Compound, Space group, Case, Theory, Remark, Result, experimental value
AcBi2Li2Rb, P-3m1, -, MACE-MPA-0 (machine-learned potential), -, minimum optical phonon frequency ω_min at the Γ point (imaginary modes negative) 33.96 cm-1, -
AgAlCu, P2_1/m, -, WC, -, computed electronic band gap 0.0 eV, -
(110) L21 GaNi2Sc surface, -, 8.4 Å film, HSE12s, doubtful: it includes the strain energy of another functional's geometry, surface formation energy 1.4 J/m^2, -
In3SbTe6, P2_1/m, "point defect I_{Te} (site 1 of 6), 1 in 24", rev-vdW-DF2, -, computed energy gap between occupied and unoccupied states 0.000 eV, -
C4Si3Ti, Amm2, -, PBEsol+DMFT, -, largest persistent d-electron local moment in the paramagnet 0.032 μB; largest instantaneous d-shell moment m_inst 1.437 μB, -
La5Y3Sb8, R-3m, "Hf substituting for Y, 1 in 6", HSE, doubtful: it includes the strain energy of another functional's geometry, substitutional energy 1.8 eV, -
(010) As2Ga3P surface, Cc, 17.8 Å film, r²SCAN, -, conduction band minimum below the vacuum level 4.1 eV, -
BaO6Ti4, P4/mmm, "point defect V_{Ti}^0 (4-fold site), 33-atom cell", r²SCAN, -, DOS near EF (about ±0.4 eV) 0.359 states/eV per atom, -
Ga2V2O7, C2/m, -, HISS, -, maximum spin magnetic moment on a single atom 0.917 μB, -
wurtsalt N2ZnZr, -, "point defect P_{N} (6-fold site), 1 in 18", AM05, -, computed largest Eg near the Fermi energy 1.740 eV; computed energy gap between occupied and unoccupied states 1.740 eV, -
V5W2Cr, I4/mmm, -, GGA-PBEsol, -, minimum optical phonon frequency ω_min at the Γ point (imaginary modes negative) 140.3 cm-1, -
YF3, P-3c1, -, r²SCAN, -, average volume per atom 11 Å^3/atom, YF3 (Pnma): volume 11.95 Å³/atom (diffraction)
ilmenite-type magnesium metastannate, -, -, HSE, -, ΔEf -2.2 eV per atom, -
(010) ordered K0.5Na0.5C surface, Pnma, 8.2 Å film, HSE, -, ionisation energy 5.5 eV, -
(101) PtRu2Sc3 surface, P4/mmm, 12.2 Å film, HSE, doubtful: it includes the strain energy of another functional's geometry, surface formation energy 2.2 J/m^2, -
(001) Co2Ni3Pt4 surface, C2/m, 12.8 Å film, HISS, doubtful: it includes the strain energy of another functional's geometry, surface formation energy 1.2 J/m^2, -
(110) CoGaSc2 surface, Fm-3m, 9.0 Å film, SOGGA, not the ground state, net magnetization 0.0 μ_B/atom, -
Al2Se5, C2/m, "point defect V_{Se}^0 (3-fold site), 42-atom cell, Se-rich", r²SCAN+D3(BJ), doubtful: the cell's symmetry or starting geometry may have kept it from a lower structure, ΔEf 3.6 eV, -
(001) ordered Zr0.5Ti0.5Sb surface, P2_1, 11.0 Å film, MS-PBEl, -, computed electronic band gap 0.0 eV, -
hcp Rb, P63/mmc, "neutral Rb vacancy, 36-atom cell", DFT-LDA, -, DOS near EF (about ±0.4 eV) 0.750 states/eV per atom, -
ReSe8TaW2, Pmm2, -, r²SCAN, -, net magnetization 0.0 μ_B/atom, -
ordered Sn0.5Ge0.5Sb2Te4, -, "point defect Bi_{Te} (site 1 of 4) in a sheet, 1 in 16", GGA-PBEsol, -, E_vac − EF 4.8 eV, -
(0001) Au2Ga2Sb surface, P6_3/mmc, 12.8 Å film, GGA-PBEsol, -, DOS near EF (about ±0.2 eV) 0.339 states/eV per atom, -
TaMoSi, Ima2, "(010) surface, 12.0 Å film", HSE, -, E_vac − EF 3.8 eV, -